DFT results

Within PBEsol, monoclinic Hf2Nb2Mo2C5 (Cm, No. 8) (-1.6% biaxial strain in the (001) plane) is found to have a V/N of 12 A^3/atom.
Within rigid-ion Morse (force field), theta-alumina (C2/m, No. 12) (+1.2% uniaxial strain along [001]) is found to have a V/N of 9 A^3/atom. Experimentally, unstrained Al2O3 (C2/m) has a volume of 9.37 Å³/atom (diffraction).
Within SevenNet-0 (machine-learned potential), cubic yttrium platinum antimonide (YPtSb) (F-43m, No. 216) is found to have a V/N of 24 A^3/atom. In the lab, it shows a volume of 23.05 Å³/atom (diffraction).
Within PBEsol, tetragonal Mg2CdZnO4 (P4/mmm, No. 123) is found to have a V/N of 11 A^3/atom.
Within r²SCAN, InGaSe3 (I4/mcm) is found to have a V/N of 24 A^3/atom.
Within PBEsol, rhombohedral Sc2InGaO6 (R3, No. 146) (-1.2% uniaxial strain along [11-20]) is found to have a V/N of 11 A^3/atom.
YInF6 (P4/mmm) (+1.5% biaxial strain in the (110) plane) was studied in r²SCAN, where its V/N equals 19 A^3/atom.
rhombohedral Ga4AlP2As3 (R3m, No. 160) (+0.5% biaxial strain in the (0001) plane) was studied in GFN1-xTB (tight binding), where its V/N equals 23 A^3/atom.